First-principles data

## Ca2Zn5Al2 (space group P4/mmm)
PET-OMAD-S (machine-learned potential) results
minimum optical phonon frequency ω_min at the Γ point (imaginary modes negative): -50.53 cm⁻¹

## Zn2SnGeN4 (space group Pmn21)
DFT (r2SCAN) results
hole effective mass (harmonic mean over directions): 0.371 m_0

## SrAl2O4 (space group P21), -1% biaxial strain in the (010) plane
TM results
median optical transition energy: 10.69 eV

## Ti5Al11 (space group P4mm), +1.2% [110] uniaxial strain
MACE-MPA-0 (machine-learned potential) results
average volume per atom: 16 A^3/atom

## BaBiPO6 (space group P312)
DFT (LDA) results
average volume per atom: 14 A^3/atom

## C8H8N2O2 (space group C2/c)
HISS results
remark: doubtful
hole effective mass (harmonic mean over directions): 4.904 m_0

## NbWSe5 (space group P21/m), +2.4% biaxial strain in the (100) plane
r²SCAN+rVV10 results
density of states within about 0.4 eV of the Fermi energy: 0.188 states/eV per atom
total energy per atom referenced to zero strain: 10.75 meV/atom
mean biaxial stress (tension positive): 3.230 GPa

## Sn4Si3 (space group R3m)
vdW-DF2 results
calculated VBM–CBM gap: 0.0 eV

## InPb2 (space group I4/mmm)
hybrid DFT (HSE06) results
remark: without LO-TO splitting
maximum zone-center phonon frequency (no LO-TO splitting): 88 cm⁻¹

## Mn2Ir3Ge (space group P63/mmc)
PET-OMat-S (machine-learned potential) results
remark: not the ground state
bulk elastic modulus: 196 GPa

## Cs2AuBi (space group Cmcm)
M11 results
calculated VBM–CBM gap: 5.0 eV

## NaCl3 (space group R-3m), -1% [1-100] uniaxial strain
DFT-PBEsol results
average volume per atom: 29 A^3/atom

## NiIr7 (space group I4/mmm)
MACE-MPA-0 (machine-learned potential) results
formation energy per atom: 0.0 eV per atom

## Ga2Al2NP3 (space group P3m1), +3% uniaxial strain along [0001]
DFT (r2SCAN) results
calculated lowest direct band-gap energy E_dir: 0.329 eV

## CrFe2Ni5 (space group I4/mmm)
DFT (r2SCAN) results
remark: doubtful: it relaxed to a cell whose proportions differ from the given one's by over 8%
average volume per atom: 11 A^3/atom

## ZrGe2 (space group P6/mmm)
hybrid DFT (HSE06) results
remark: doubtful: it includes the strain energy of another functional's geometry
ΔE relative to P6222: 474.5 meV/atom

## CsCuAs (space group C2/m), -1% biaxial strain in the (100) plane
HSE12s results
average volume per atom: 32 A^3/atom

## ZrTa5C4 (space group P3m1)
DFT (r2SCAN) results
mass density: 12.73 g/cm3
average nearest-neighbour interatomic distance: 2.186 angstrom
lattice parameter a: 3.171 angstrom
lattice constant c: 15.63 angstrom
average Ta-site bond length (first coordination sphere): 2.210 angstrom

## Zr4CrN5 (space group R-3m)
MS2 results
remark: doubtful: it includes the strain energy of another functional's geometry
formation energy per atom: -1.6 eV per atom

## ZrGa2-type TiAl2, 4.5 GPa
DFT-PBEsol results
density of states within about 0.2 eV of the Fermi energy: 0.430 states/eV per atom

## TiFe2Ga5 (space group I4/mmm)
PET-OMat-S (machine-learned potential) results
Voigt–Reuss–Hill shear modulus: 44.74 GPa
Young's modulus (Voigt–Reuss–Hill average): 117.6 GPa
elastic modulus C11: 156.0 GPa
elastic modulus C12: 103.9 GPa
elastic modulus C13: 80.64 GPa
elastic modulus C33: 122.6 GPa

## UAu4Al (space group F-43m)
HISS results
density of states within about 0.2 eV of the Fermi energy: 0.975 states/eV per atom
DOS spin polarization near EF: 85.08 %
largest on-site spin moment: 2.767 μ_B

## PdNi2InSb (space group P3m1)
DFT-PBEsol results
remark: without LO-TO splitting
maximum zone-center phonon frequency (no LO-TO splitting): 275 cm⁻¹

## Y2Sc2InN5 (space group C2/m)
SCAN+rVV10 results
energy at which optical absorption first reaches 10 per micrometre: 2.334 eV
optical reflectance for 589 nm light: 30.01 %
refractive index at 589 nm: 3.408
absorption index k at 589 nm: 0.214
refractive index at 193 nm: 2.444
absorption index k at 193 nm: 1.600

## FeAu3F7 (space group Cmmm)
DFT-PBEsol results
optical reflectance for 589 nm light: 9.778 %
refractive index at 589 nm: 1.884
absorption index k at 589 nm: 0.188
refractive index at 193 nm: 1.776

## In2O (space group P-3m1)
DFT (r2SCAN) results
density of states within about 0.2 eV of the Fermi energy: 0.184 states/eV per atom
mean Fermi velocity ⟨vF⟩: 6.832 10⁵ m/s
elastic modulus C11: 74.60 GPa
elastic modulus C12: 32.69 GPa
elastic modulus C13: 7.68 GPa
elastic modulus C33: 31.60 GPa

## BaTaO3 (space group Pm-3m)
PET-MAD-S 1.6 (machine-learned potential) results
Voigt–Reuss–Hill shear modulus: 99.82 GPa
Young's modulus (Voigt–Reuss–Hill average): 252.0 GPa
elastic modulus C11: 368.9 GPa
elastic modulus C12: 80.50 GPa
elastic modulus C44: 77.74 GPa
ν_VRH: 0.262

## W3Ir (space group Pm-3n)
DFT-PBEsol results
minimum optical phonon frequency ω_min at the Γ point (imaginary modes negative): 92.52 cm⁻¹

## TiSiSe (space group P4/nmm)
DFT-PBEsol results
formation energy per atom: -1.0 eV per atom

## hexagonal Ni3In, spin-unpolarized
DFT (r2SCAN) results
remark: doubtful: it includes the strain energy of another functional's geometry
ΔE relative to the ferromagnetic (FM) start: 17.48 meV per Ni atom

## MnIrO4 (space group Pmc21)
MS-B86bl results
remark: doubtful: it includes the strain energy of another functional's geometry
formation energy per atom: -0.9 eV per atom

## NaSbO3 (space group Cmcm), -2% [010] uniaxial strain
SevenNet-l3i5 (machine-learned potential) results
average volume per atom: 12 A^3/atom
observed: unstrained NaSbO3 (R-3): volume 12.92 Å³/atom (diffraction)